{"compound": "hexagonal NiCu", "space_group": "P-6m2", "method": "DFT-PBE", "remark": "doubtful", "density of states within about 0.2 eV of the Fermi level [states/eV per atom]": 0.893}
{"compound": "CoAuGe2", "space_group": "Pmn21", "system": "-4.5% uniaxial strain along [100], other dimensions held", "method": "DFT-PBE", "calculated band gap [eV]": 0.00}
{"compound": "Li2NbTaO6", "space_group": "R3", "method": "PW91", "remark": "doubtful: it includes the strain energy of another functional's geometry", "formation energy [eV/atom]": -2.70}
{"compound": "monoclinic Mn3CoP4O16", "space_group": "Pm", "method": "PBE+U", "net magnetic moment [μB/atom]": 0.00}
{"compound": "rhombohedral WTeO6", "space_group": "R-3", "system": "under biaxial strain of +3% in the (0001) plane", "method": "DFT-PBE", "strain normal to the (0001) plane [%]": -1.308}
{"compound": "tetragonal La2CoO4", "space_group": "I4/mmm", "system": "under biaxial strain of +1% in the (001) plane", "method": "DFT-PBEsol", "strain normal to the (001) plane [%]": -0.810}
{"compound": "orthorhombic Ag3Cu3In2", "space_group": "Pmm2", "system": "+1% [100] uniaxial strain", "method": "TPSS", "density of states within about 0.2 eV of the Fermi level [states/eV per atom]": 0.283}
{"compound": "rhombohedral CoNiGe2Si2", "space_group": "R-3m", "method": "DFT-r2SCAN", "density of states within about 0.2 eV of the Fermi level [states/eV per atom]": 0.180}
{"compound": "CrNbS4", "space_group": "P-6m2", "method": "rev-vdW-DF2", "remark": "doubtful", "density of states within about 0.2 eV of the Fermi level [states/eV per atom]": 0.474}
{"compound": "hexagonal SiSn", "space_group": "P6_3mc", "method": "HSEsol", "calculated smallest direct gap [eV]": 0.628}
{"compound": "cubic Mg3As2", "space_group": "Pn-3m", "system": "under biaxial strain of +1.6% in the (001) plane", "method": "DFT-PBEsol", "remark": "without LO-TO splitting", "highest zone-center phonon frequency [cm-1]": 356}
{"compound": "zinc-blende ZnS", "space_group": "F-43m", "method": "DFT-PBEsol", "volume [Å³/atom]": 19.2, "observed": "volume = 20.51 Å³/atom (diffraction)"}
{"compound": "tetragonal Ni3Ag3Sn2", "space_group": "P4mm", "method": "MACE-MPA-0 (machine-learned potential)", "bulk modulus [GPa]": 88}
{"compound": "tetragonal Sc3In2N5", "space_group": "I4/mmm", "system": "under biaxial strain of +2% in the (001) plane", "method": "DFT-PBEsol", "lattice constant a [Å]": 3.267, "lattice constant c [Å]": 22.53, "density [g/cm³]": 6.002, "mean distance to the nearest neighbour [Å]": 2.228, "shortest distance from N to its first shell of neighbours [Å]": 2.167, "longest distance from N to its first shell of neighbours [Å]": 2.311}
{"compound": "monoclinic Sn3GeO4", "space_group": "Cm", "system": "external pressure of 4 GPa", "method": "HSE06@PBE", "calculated band gap [eV]": 1.81}
{"compound": "rhombohedral Hf2NbCr2N5", "space_group": "R3m", "method": "DFT (LDA)", "lattice constant a [Å]": 3.066, "lattice constant c [Å]": 35.97, "density [g/cm³]": 10.61, "mean distance to the nearest neighbour [Å]": 2.115, "shortest distance from Hf to its first shell of neighbours [Å]": 2.169, "longest distance from Hf to its first shell of neighbours [Å]": 2.223}
{"compound": "ZrPtSn", "space_group": "F-43m", "method": "DFT-PBE", "mean electron effective mass [m_e]": 0.85}
{"compound": "tetragonal MoSiC2", "space_group": "P-4m2", "method": "DFT-PBEsol", "density of states within about 0.2 eV of the Fermi level [states/eV per atom]": 0.672, "mean Fermi velocity [10⁵ m/s]": 3.864}
{"compound": "cubic CdS", "space_group": "Fm-3m", "system": "cell parameters taken from CdSe", "method": "PBE+D3", "calculated band gap [eV]": 0.21, "observed": "unstrained CdS (hexagonal, P63mc): band gap = 2.53 eV"}
{"compound": "rhombohedral Bi2Se3", "space_group": "R-3m", "system": "under biaxial strain of -1% in the (0001) plane", "method": "PBE+D3(BJ)", "lattice constant a [Å]": 4.104, "lattice constant c [Å]": 28.72, "density [g/cm³]": 7.788, "mean distance to the nearest neighbour [Å]": 2.897, "shortest distance from Bi to its first shell of neighbours [Å]": 2.856, "longest distance from Bi to its first shell of neighbours [Å]": 3.061, "observed": "unstrained Bi2Se3 (Sb2Te3 type, R-3m): a = 4.14, c = 28.6 Å; unstrained Bi2Se3 (paraguanajuatite, R-3m): density = 7.68 g/cm³ (single crystal)"}
{"compound": "monoclinic W3Ag", "space_group": "P2/m", "method": "PET-MAD-S 1.6 (machine-learned potential)", "remark": "without LO-TO splitting", "highest zone-center phonon frequency [cm-1]": 205}
{"compound": "trigonal SnSi4C3Ge2", "space_group": "P3m1", "method": "DFT-r2SCAN", "remark": "doubtful: it includes the strain energy of another functional's geometry", "formation energy [eV/atom]": 0.36}
{"compound": "cubic NaLaZr2O6", "space_group": "Fm-3m", "method": "DFT-r2SCAN", "formation energy [eV/atom]": -3.39}
{"compound": "trigonal Te", "space_group": "P3121", "method": "r²SCAN+D3(BJ)", "lowest optical phonon at the zone centre (negative if imaginary) [cm⁻¹]": 89.10}